At the RPBE level, InCoNi [P6_3/mmc, #194] shows a net magnetization of 0.48 μB per atom.
According to LDA (VWN), awaruite (FeNi3) has a net magnetization of 1.17 μB per atom. Experimentally, FeNi3 (Pm-3m) has a saturation moment per atom of 1.183 μB (magnetic induction).
According to hybrid DFT (HSE06), Bi2FeAlO6 [P4/mmm] (remark: doubtful) has a net magnetization of 0.10 μB per atom.
At the DFT-PBEsol level, NiCo2Ir [Pmmm, #47] (remark: not the ground state) shows a net magnetization of 1.01 μB per atom.
According to DFT-PBE, MoCrN2 [R-3m, #166] (same cell size and shape as TiMoN2) has a net magnetization of 0.68 μB per atom.
According to rVV10, Ge2VPS5 [P3m1, #156] has a net magnetization of 0.20 μB per atom.
At the DFT-PBEsol level, PdNi [P4/nmm] shows a net magnetization of 0.50 μB per atom.
At the DFT-PBE level, AlMnVC [P-3m1, #164] (P3m1 chemical order, 0% hetero-pairs) shows a net magnetization of 0.55 μB per atom.
According to DFT (r2SCAN), AlRuMnTa [F-43m, #216] ((001)-plane biaxial strain: -0.5%) has a net magnetization of 0.25 μB per atom.
According to DFT-PBE, Sn16Co7Zr6 [Fm-3m, #225] has a net magnetization of 0.13 μB per atom.
At the DFT-PBE level, Ti2TaBa3O9 [P4/mmm, #123] shows a net magnetization of 0.04 μB per atom.
At the DFT (r2SCAN) level, Ga2Cr2BaO7 [C2/c, #15] shows a net magnetization of 0.50 μB per atom.
According to PW91, FeN [Fm-3m] (remark: not the ground state) has a net magnetization of 1.07 μB per atom.
At the DFT-PBE level, Bi12SnNi4 [Im-3, #204] shows a net magnetization of 0.00 μB per atom.
According to DFT-PBEsol, Co3Cu5 [P-6m2, #187] has a net magnetization of 0.62 μB per atom.
At the DFT (r2SCAN) level, Ni3PdRb2O6 [C2/m, #12] shows a net magnetization of 0.00 μB per atom.
According to DFT-PBE, FeMnB8 [P2/m, #10] has a net magnetization of 0.05 μB per atom.
At the DFT-PBEsol level, Cd3Cu3VTi [P4mm, #99] shows a net magnetization of 0.06 μB per atom.
According to LDA (VWN), Al2CuCo [Fm-3m, #225] (same cell size and shape as RhCuAl2) has a net magnetization of 0.00 μB per atom.
According to WC, MnLiF3 [P6_322, #182] (remark: not the ground state) has a net magnetization of 1.00 μB per atom.
According to DFT (LDA), Co2PCl [R3m, #160] (P = 4 GPa) has a net magnetization of 0.29 μB per atom.
According to HSEsol, a nanosheet of ferrous telluride (FeTe) has a net magnetization of 1.40 μB per atom.
According to DFT (r2SCAN), V2NiRb2O7 [P2_12_12, #18] has a net magnetization of 0.17 μB per atom.
According to DFT-PBEsol, MnCo3PbGe3 [R3] has a net magnetization of 0.29 μB per atom.
According to DFT-PBEsol, VHfSe4 [Cmmm, #65] has a net magnetization of 0.18 μB per atom.
At the DFT-PBE level, V4AlTe8 [F-43m] (on the lattice of Nb4AlTe8) shows a net magnetization of 0.53 μB per atom.
At the optB86b-vdW level, Al2Ni [Fm-3m] (on the lattice of Al2Cu) shows a net magnetization of 0.00 μB per atom.
At the DFT (r2SCAN) level, VZrN2 [P4/mmm, #123] (remark: doubtful) shows a net magnetization of 0.50 μB per atom.
At the DFT-PBEsol level, Fe2Mn [C2/m, #12] ((001)-plane biaxial strain: +0.75%) shows a net magnetization of 0.00 μB per atom.
At the DFT (r2SCAN) level, Mn2BiScO6 [R3, #146] shows a net magnetization of 0.80 μB per atom.
According to PW91, beta-cobalt metal (ferromagnetically ordered) has a net magnetization of 1.60 μB per atom. As measured, Co (close-packed cubic, Fm-3m) has a saturation moment per atom of 1.7 μB.
According to DFT-PBEsol, NiAs-type chromium monoarsenide has a net magnetization of 1.12 μB per atom. When CrAs (zincblende, F-43m) is measured, the saturation moment per atom is 1.5 μB (film, 300 K, epitaxial on GaAs(001), field in plane, SQUID magnetometry).